## NbWAl10 [R-3]
DFT-r2SCAN results
density: 4.877 g/cm³
mean distance to the nearest neighbour: 2.712 Å
lattice constant a: 4.946 Å
lattice constant c: 26.35 Å
mean distance from the W site to its 12 nearest neighbours: 2.785 Å

## WMo2TiSe8 [P-6m2]
PBE+D3(BJ) results
density: 7.303 g/cm³
mean distance to the nearest neighbour: 2.533 Å
lattice constant a: 3.314 Å
lattice constant c: 25.23 Å
mean distance from the Ti site to its 6 nearest neighbours: 2.527 Å

## CaF2-type NiSi2, -1.2% strain applied along the [001] axis
DFT-PBE results
density: 4.742 g/cm³
mean distance to the nearest neighbour: 2.355 Å
shortest distance from Ni to its first shell of neighbours: 2.355 Å
longest distance from Ni to its first shell of neighbours: 2.355 Å
mean transverse strain: 0.484 %
lab value: unstrained NiSi2 (cubic, Fm-3m): density 4.83 g/cm³ (298 K)

## Cu2MnSnTe4 [I-42m]
DFT-PBE results
density: 5.640 g/cm³
mean distance to the nearest neighbour: 2.646 Å
lattice constant a: 6.207 Å
lattice constant c: 12.40 Å
mean distance from the Te site to its 4 nearest neighbours: 2.691 Å
lab value: a = 6.049, c = 12.098 Å (tetragonal)

## AgInS2 [Pna21]
DFT-PBEsol results
density: 4.990 g/cm³
mean distance to the nearest neighbour: 2.479 Å
lattice constant a: 6.998 Å
lattice constant b: 8.173 Å
lattice constant c: 6.675 Å
mean distance from the Ag site to its 4 nearest neighbours: 2.511 Å
lab value: a = 6.997, b = 8.273, c = 6.694 Å (diffraction, on the paper's own axes); AgInS2 (chalcopyrite, I-42d): density 5 g/cm³ (X-ray)

## HfCoNiSi2 [C2]
DFT-PBE results
density: 8.672 g/cm³
mean distance to the nearest neighbour: 2.371 Å
lattice constant a: 5.283 Å
lattice constant b: 15.82 Å
lattice constant c: 5.516 Å
β of the conventional cell: 118.6 °

## ordered Zn0.25Cd0.75O [I4mm]
rVV10 results
density: 7.040 g/cm³
mean distance to the nearest neighbour: 2.127 Å
lattice constant a: 5.867 Å
lattice constant c: 6.395 Å
mean distance from the Zn site to its 4 nearest neighbours: 2.010 Å

## P2Pd [I4/mmm]
PBE+D3(BJ) results
density: 6.434 g/cm³
mean distance to the nearest neighbour: 2.482 Å
lattice constant a: 3.258 Å
lattice constant c: 8.186 Å
mean distance from the P site to its 4 nearest neighbours: 2.474 Å
lab value: P2Pd (NiP2 type, C2/c): density 5.631 g/cm³ (calculated from the unit cell)

## CdSiSb2 [R3m]
rev-vdW-DF2 results
density: 5.056 g/cm³
mean distance to the nearest neighbour: 2.652 Å
lattice constant a: 4.464 Å
lattice constant c: 21.92 Å
mean distance from the Cd site to its 3 nearest neighbours: 2.737 Å

## ordered Mg0.5Cd0.25Zn0.25O [P3m1], ordered P3m1 structure with 10% unlike-atom pairs
DFT-PBEsol results
density: 4.673 g/cm³
mean distance to the nearest neighbour: 1.993 Å
lattice constant a: 3.321 Å
lattice constant c: 21.61 Å

## bcc Mo
DFT (LDA) results
density: 10.63 g/cm³
mean distance to the nearest neighbour: 2.690 Å
lattice constant a: 3.106 Å
mean distance from the Mo site to its 8 nearest neighbours: 2.690 Å
lab value: density 10220 kg/m³ (>99% pure), a = 3.147 Å (body-centred cubic)

## CSi3 [P3m1]
DFT-PBE results
density: 2.681 g/cm³
mean distance to the nearest neighbour: 2.037 Å
lattice constant a: 3.411 Å
lattice constant c: 5.919 Å
mean distance from the C site to its 4 nearest neighbours: 2.014 Å